{"compound": "orthorhombic Ba2In2Se5", "space_group": "Pbca", "method": "r²SCAN0", "computed energy gap [eV]": 3.37}
{"compound": "trigonal magnesium antimonide", "system": "based on the r²SCAN-rVV10 crystal structure", "method": "G0W0 from r²SCAN", "computed energy gap [eV]": 0.99, "expt.": "band gap 0.8 eV"}
{"compound": "cryolite (sodium aluminum fluoride)", "method": "r²SCAN", "computed energy gap [eV]": 7.90}
{"compound": "tetragonal Cu2ZnSnSe4 (CZTSe)", "space_group": "I-42m", "system": "geometry optimized with r2SCAN", "method": "HSE06 with spin-orbit coupling", "computed energy gap [eV]": 0.53, "expt.": "Cu2ZnSnSe4 (I-4): band gap 1.04 eV"}
{"compound": "orthorhombic lanthanum gallate", "space_group": "Pnma", "method": "HSEsol", "computed energy gap [eV]": 5.66, "expt.": "band gap 4.4 eV"}
{"compound": "AlI3", "space_group": "P21/c", "method": "vdW-DF-cx", "computed energy gap [eV]": 2.97}
{"compound": "orthorhombic heptachromium tricarbide", "method": "HSE06", "computed energy gap [eV]": 0.08, "expt.": "Cr7C3 (phase not stated): band gap 0 eV (metallic, no gap)"}
{"compound": "alpha-diantimony tetroxide", "method": "LDA", "computed energy gap [eV]": 2.21, "expt.": "band gap 3.26 eV (powder, UV-vis absorption at room temperature)"}
{"compound": "monoclinic SrSeO4 (strontium selenate)", "space_group": "P21/c", "method": "r²SCANh", "computed energy gap [eV]": 5.78}
{"compound": "cubic Mn5O12Si3", "space_group": "Ia-3d", "method": "r²SCAN0", "computed energy gap [eV]": 3.99}
{"compound": "B1 rubidium fluoride", "system": "geometry optimized with r2SCAN", "method": "TASK", "computed energy gap [eV]": 9.29, "expt.": "band gap 10.4 eV"}
{"compound": "alpha-Na2B4O7", "space_group": "P-1", "method": "GGA-PBEsol", "computed energy gap [eV]": 4.66}
{"compound": "monoclinic Rb2CO3 (rubidium carbonate)", "space_group": "P21/c", "method": "r²SCAN", "computed energy gap [eV]": 4.17}
{"compound": "EuCd2P2", "space_group": "P-3m1", "method": "HSEsol", "computed energy gap [eV]": 0.92, "expt.": "band gap 1.23 eV (4 K, infrared transmission edge)"}
{"compound": "BiO(IO3)", "space_group": "Pca21", "system": "on the r2SCAN+rVV10 structure", "method": "DD-RSH-CAM with spin-orbit coupling", "computed energy gap [eV]": 4.02, "expt.": "optical gap 3.27 eV (indirect, hydrothermal photocatalyst powder, UV-vis diffuse reflectance Tauc)"}
{"compound": "orthorhombic PrScO3 (praseodymium scandate)", "space_group": "Pnma", "method": "HSEsol", "remark": "4f levels left out", "computed energy gap [eV]": 6.10, "expt.": "band gap 4.74 eV"}